Computed values

Be2BO2(BO3) (Ima2), temperature: 300
functional: r2SCAN
largest principal value of the r2SCAN BTE lattice thermal conductivity tensor at 300 K: 28.47 W/m-K
mean κ_lat at 300 K with no phonon–isotope scattering (r2SCAN phonon BTE): 19.35 W/m-K
r2SCAN BTE 4ph share of heat-carrying phonon scattering at T = 300 K: 12.3 %
Λ at κ_cum/κL = 0.5 (r2SCAN phonon BTE, 300 K): 28.1 nm
lattice thermal conductivity along the a axis at 300 K from the Boltzmann transport equation with r2SCAN: 9.84 W/m-K
phonon thermal conductivity along b at 300 K from r²SCAN Boltzmann transport calculations: 18.93 W/m-K

rhombohedral HgCd3Se8 (R-3), temperature: 300
functional: r2SCAN+rVV10
largest principal value of the r2SCAN BTE lattice thermal conductivity tensor at 300 K: 0.88 W/m-K
mean κ_lat at 300 K with no phonon–isotope scattering (r2SCAN phonon BTE): 0.83 W/m-K
r2SCAN BTE 4ph share of heat-carrying phonon scattering at T = 300 K: 17.4 %
Λ at κ_cum/κL = 0.5 (r2SCAN phonon BTE, 300 K): 4.1 nm
lattice thermal conductivity along the a axis at 300 K from the Boltzmann transport equation with r2SCAN: 0.80 W/m-K
phonon thermal conductivity along b at 300 K from r²SCAN Boltzmann transport calculations: 0.80 W/m-K

calcite-type AlBO3 (R-3c), temperature: 300
functional: r2SCAN
largest principal value of the r2SCAN BTE lattice thermal conductivity tensor at 300 K: 45.24 W/m-K
mean κ_lat at 300 K with no phonon–isotope scattering (r2SCAN phonon BTE): 44.97 W/m-K
r2SCAN BTE 4ph share of heat-carrying phonon scattering at T = 300 K: 3.3 %
Λ at κ_cum/κL = 0.5 (r2SCAN phonon BTE, 300 K): 36.5 nm
lattice thermal conductivity along the a axis at 300 K from the Boltzmann transport equation with r2SCAN: 45.24 W/m-K
phonon thermal conductivity along b at 300 K from r²SCAN Boltzmann transport calculations: 45.24 W/m-K

rhombohedral Lu6TeO12 (R-3), temperature: 300
functional: r2SCAN
largest principal value of the r2SCAN BTE lattice thermal conductivity tensor at 300 K: 6.38 W/m-K
mean κ_lat at 300 K with no phonon–isotope scattering (r2SCAN phonon BTE): 5.52 W/m-K
r2SCAN BTE 4ph share of heat-carrying phonon scattering at T = 300 K: 8.1 %
Λ at κ_cum/κL = 0.5 (r2SCAN phonon BTE, 300 K): 73.4 nm
lattice thermal conductivity along the a axis at 300 K from the Boltzmann transport equation with r2SCAN: 5.08 W/m-K
phonon thermal conductivity along b at 300 K from r²SCAN Boltzmann transport calculations: 5.08 W/m-K

alpha-GeSe (Pnma), temperature: 300
functional: r2SCAN+rVV10
largest principal value of the r2SCAN BTE lattice thermal conductivity tensor at 300 K: 8.98 W/m-K
mean κ_lat at 300 K with no phonon–isotope scattering (r2SCAN phonon BTE): 4.92 W/m-K
r2SCAN BTE 4ph share of heat-carrying phonon scattering at T = 300 K: 12.0 %
Λ at κ_cum/κL = 0.5 (r2SCAN phonon BTE, 300 K): 23.8 nm
lattice thermal conductivity along the a axis at 300 K from the Boltzmann transport equation with r2SCAN: 1.40 W/m-K
phonon thermal conductivity along b at 300 K from r²SCAN Boltzmann transport calculations: 8.98 W/m-K
measured: thermal conductivity = 2.5 W/(m K) (300 K)

trigonal YSi9O2 (P-3m1), temperature: 300
functional: r2SCAN
largest principal value of the r2SCAN BTE lattice thermal conductivity tensor at 300 K: 23.94 W/m-K
mean κ_lat at 300 K with no phonon–isotope scattering (r2SCAN phonon BTE): 19.47 W/m-K
r2SCAN BTE 4ph share of heat-carrying phonon scattering at T = 300 K: 8.3 %
Λ at κ_cum/κL = 0.5 (r2SCAN phonon BTE, 300 K): 39.2 nm
lattice thermal conductivity along the a axis at 300 K from the Boltzmann transport equation with r2SCAN: 23.94 W/m-K
phonon thermal conductivity along b at 300 K from r²SCAN Boltzmann transport calculations: 23.94 W/m-K

tetragonal Ag2MgSiTe4 (I-4), temperature: 300
functional: r2SCAN+rVV10
largest principal value of the r2SCAN BTE lattice thermal conductivity tensor at 300 K: 0.87 W/m-K
mean κ_lat at 300 K with no phonon–isotope scattering (r2SCAN phonon BTE): 0.86 W/m-K
r2SCAN BTE 4ph share of heat-carrying phonon scattering at T = 300 K: 27.7 %
Λ at κ_cum/κL = 0.5 (r2SCAN phonon BTE, 300 K): 33.5 nm
lattice thermal conductivity along the a axis at 300 K from the Boltzmann transport equation with r2SCAN: 0.87 W/m-K
phonon thermal conductivity along b at 300 K from r²SCAN Boltzmann transport calculations: 0.87 W/m-K

rhombohedral DyInO3 (R-3), temperature: 300
functional: r2SCAN
largest principal value of the r2SCAN BTE lattice thermal conductivity tensor at 300 K: 9.92 W/m-K
mean κ_lat at 300 K with no phonon–isotope scattering (r2SCAN phonon BTE): 9.73 W/m-K
r2SCAN BTE 4ph share of heat-carrying phonon scattering at T = 300 K: 4.0 %
Λ at κ_cum/κL = 0.5 (r2SCAN phonon BTE, 300 K): 119.1 nm
lattice thermal conductivity along the a axis at 300 K from the Boltzmann transport equation with r2SCAN: 9.92 W/m-K
phonon thermal conductivity along b at 300 K from r²SCAN Boltzmann transport calculations: 9.92 W/m-K

tetragonal GeO2 (I41/amd), temperature: 300, grain: 20
functional: r2SCAN
largest principal value of the r2SCAN BTE lattice thermal conductivity tensor at 300 K: 38.34 W/m-K
mean κ_lat at 300 K with no phonon–isotope scattering (r2SCAN phonon BTE): 37.74 W/m-K
r2SCAN BTE 4ph share of heat-carrying phonon scattering at T = 300 K: 3.7 %
Λ at κ_cum/κL = 0.5 (r2SCAN phonon BTE, 300 K): 93.7 nm
lattice thermal conductivity along the a axis at 300 K from the Boltzmann transport equation with r2SCAN: 38.34 W/m-K
phonon thermal conductivity along b at 300 K from r²SCAN Boltzmann transport calculations: 38.34 W/m-K
measured: GeO2 (P42/mnm): thermal conductivity = 52.9 W/(m K) (film, 1100 nm, along c, 300 K, time-domain thermoreflectance)

BeSiP2 (P-4m2), temperature: 300
functional: r2SCAN
largest principal value of the r2SCAN BTE lattice thermal conductivity tensor at 300 K: 159.61 W/m-K
mean κ_lat at 300 K with no phonon–isotope scattering (r2SCAN phonon BTE): 148.72 W/m-K
r2SCAN BTE 4ph share of heat-carrying phonon scattering at T = 300 K: 5.7 %
Λ at κ_cum/κL = 0.5 (r2SCAN phonon BTE, 300 K): 280.7 nm
lattice thermal conductivity along the a axis at 300 K from the Boltzmann transport equation with r2SCAN: 159.61 W/m-K
phonon thermal conductivity along b at 300 K from r²SCAN Boltzmann transport calculations: 159.61 W/m-K

calcite-type GaBO3 (R-3c), temperature: 300
functional: r2SCAN
largest principal value of the r2SCAN BTE lattice thermal conductivity tensor at 300 K: 17.54 W/m-K
mean κ_lat at 300 K with no phonon–isotope scattering (r2SCAN phonon BTE): 17.46 W/m-K
r2SCAN BTE 4ph share of heat-carrying phonon scattering at T = 300 K: 2.8 %
Λ at κ_cum/κL = 0.5 (r2SCAN phonon BTE, 300 K): 39.0 nm
lattice thermal conductivity along the a axis at 300 K from the Boltzmann transport equation with r2SCAN: 16.91 W/m-K
phonon thermal conductivity along b at 300 K from r²SCAN Boltzmann transport calculations: 16.91 W/m-K

orthorhombic MgBe2O3 (Cmc21), temperature: 300
functional: r2SCAN
largest principal value of the r2SCAN BTE lattice thermal conductivity tensor at 300 K: 39.46 W/m-K
mean κ_lat at 300 K with no phonon–isotope scattering (r2SCAN phonon BTE): 34.22 W/m-K
r2SCAN BTE 4ph share of heat-carrying phonon scattering at T = 300 K: 5.4 %
Λ at κ_cum/κL = 0.5 (r2SCAN phonon BTE, 300 K): 127.3 nm
lattice thermal conductivity along the a axis at 300 K from the Boltzmann transport equation with r2SCAN: 27.75 W/m-K
phonon thermal conductivity along b at 300 K from r²SCAN Boltzmann transport calculations: 32.81 W/m-K

GaAl7Sb8 (F-43m), temperature: 300
functional: r2SCAN+rVV10
largest principal value of the r2SCAN BTE lattice thermal conductivity tensor at 300 K: 41.54 W/m-K
mean κ_lat at 300 K with no phonon–isotope scattering (r2SCAN phonon BTE): 42.50 W/m-K
r2SCAN BTE 4ph share of heat-carrying phonon scattering at T = 300 K: 16.6 %
Λ at κ_cum/κL = 0.5 (r2SCAN phonon BTE, 300 K): 568.5 nm
lattice thermal conductivity along the a axis at 300 K from the Boltzmann transport equation with r2SCAN: 41.54 W/m-K
phonon thermal conductivity along b at 300 K from r²SCAN Boltzmann transport calculations: 41.54 W/m-K

corundum (Al2O3), temperature: 300
functional: r2SCAN
largest principal value of the r2SCAN BTE lattice thermal conductivity tensor at 300 K: 38.80 W/m-K
mean κ_lat at 300 K with no phonon–isotope scattering (r2SCAN phonon BTE): 36.56 W/m-K
r2SCAN BTE 4ph share of heat-carrying phonon scattering at T = 300 K: 3.1 %
Λ at κ_cum/κL = 0.5 (r2SCAN phonon BTE, 300 K): 51.6 nm
lattice thermal conductivity along the a axis at 300 K from the Boltzmann transport equation with r2SCAN: 35.35 W/m-K
phonon thermal conductivity along b at 300 K from r²SCAN Boltzmann transport calculations: 35.35 W/m-K
measured: thermal conductivity = 0.3 W/(cm K) (corundum, in the basal plane, 298 K)

orthorhombic ScSbO4 (Cmmm), temperature: 300
functional: r2SCAN
largest principal value of the r2SCAN BTE lattice thermal conductivity tensor at 300 K: 52.46 W/m-K
mean κ_lat at 300 K with no phonon–isotope scattering (r2SCAN phonon BTE): 34.60 W/m-K
r2SCAN BTE 4ph share of heat-carrying phonon scattering at T = 300 K: 3.7 %
Λ at κ_cum/κL = 0.5 (r2SCAN phonon BTE, 300 K): 66.2 nm
lattice thermal conductivity along the a axis at 300 K from the Boltzmann transport equation with r2SCAN: 20.15 W/m-K
phonon thermal conductivity along b at 300 K from r²SCAN Boltzmann transport calculations: 30.62 W/m-K

cubic In7AlP8 (F-43m)
functional: r2SCAN+rVV10
largest principal value of the r2SCAN BTE lattice thermal conductivity tensor at 300 K: 35.41 W/m-K

orthorhombic BeSiN2 (Pmc21)
functional: r2SCAN
largest principal value of the r2SCAN BTE lattice thermal conductivity tensor at 300 K: 275.09 W/m-K

cubic MgO2, temperature: 300
functional: r2SCAN
largest principal value of the r2SCAN BTE lattice thermal conductivity tensor at 300 K: 39.49 W/m-K
mean κ_lat at 300 K with no phonon–isotope scattering (r2SCAN phonon BTE): 42.05 W/m-K
r2SCAN BTE 4ph share of heat-carrying phonon scattering at T = 300 K: 7.0 %
Λ at κ_cum/κL = 0.5 (r2SCAN phonon BTE, 300 K): 34.7 nm
lattice thermal conductivity along the a axis at 300 K from the Boltzmann transport equation with r2SCAN: 39.49 W/m-K
phonon thermal conductivity along b at 300 K from r²SCAN Boltzmann transport calculations: 39.49 W/m-K

cubic ZnRh2Se4 (Fd-3m), temperature: 300
functional: r2SCAN+rVV10
largest principal value of the r2SCAN BTE lattice thermal conductivity tensor at 300 K: 14.87 W/m-K
mean κ_lat at 300 K with no phonon–isotope scattering (r2SCAN phonon BTE): 15.21 W/m-K
r2SCAN BTE 4ph share of heat-carrying phonon scattering at T = 300 K: 4.0 %
Λ at κ_cum/κL = 0.5 (r2SCAN phonon BTE, 300 K): 139.9 nm
lattice thermal conductivity along the a axis at 300 K from the Boltzmann transport equation with r2SCAN: 14.87 W/m-K
phonon thermal conductivity along b at 300 K from r²SCAN Boltzmann transport calculations: 14.87 W/m-K

monoclinic CaScB3O7 (P21), temperature: 300
functional: r2SCAN
largest principal value of the r2SCAN BTE lattice thermal conductivity tensor at 300 K: 12.13 W/m-K
mean κ_lat at 300 K with no phonon–isotope scattering (r2SCAN phonon BTE): 11.58 W/m-K
r2SCAN BTE 4ph share of heat-carrying phonon scattering at T = 300 K: 4.5 %
Λ at κ_cum/κL = 0.5 (r2SCAN phonon BTE, 300 K): 62.7 nm
lattice thermal conductivity along the a axis at 300 K from the Boltzmann transport equation with r2SCAN: 12.09 W/m-K
phonon thermal conductivity along b at 300 K from r²SCAN Boltzmann transport calculations: 11.41 W/m-K

zinc-blende CdS, temperature: 300
functional: r2SCAN+rVV10
largest principal value of the r2SCAN BTE lattice thermal conductivity tensor at 300 K: 12.83 W/m-K
mean κ_lat at 300 K with no phonon–isotope scattering (r2SCAN phonon BTE): 13.52 W/m-K
Γ_4ph/Γ_total of heat-carrying phonons (r2SCAN+vdW, 300 K): 35 %
Λ at κ_cum/κL = 0.5 (r2SCAN phonon BTE, 300 K): 127.8 nm
lattice thermal conductivity along the a axis at 300 K from the Boltzmann transport equation with r2SCAN: 12.83 W/m-K
phonon thermal conductivity along b at 300 K from r²SCAN Boltzmann transport calculations: 12.83 W/m-K
measured: CdS (greenockite, P63mc): thermal conductivity = 14 W/(m K) (in the basal plane)

half-Heusler HfCoSb, temperature: 300
functional: r2SCAN
largest principal value of the r2SCAN BTE lattice thermal conductivity tensor at 300 K: 22.25 W/m-K
mean κ_lat at 300 K with no phonon–isotope scattering (r2SCAN phonon BTE): 22.64 W/m-K
r2SCAN BTE 4ph share of heat-carrying phonon scattering at T = 300 K: 3.3 %
Λ at κ_cum/κL = 0.5 (r2SCAN phonon BTE, 300 K): 64.7 nm
lattice thermal conductivity along the a axis at 300 K from the Boltzmann transport equation with r2SCAN: 22.25 W/m-K
phonon thermal conductivity along b at 300 K from r²SCAN Boltzmann transport calculations: 22.25 W/m-K
measured: thermal conductivity = 17 W/(m K) (300 K)

monoclinic AuAlSnTe4 (C2)
functional: r2SCAN+rVV10
largest principal value of the r2SCAN BTE lattice thermal conductivity tensor at 300 K: 1.92 W/m-K

coesite (SiO2)
functional: r2SCAN
largest principal value of the r2SCAN BTE lattice thermal conductivity tensor at 300 K: 11.65 W/m-K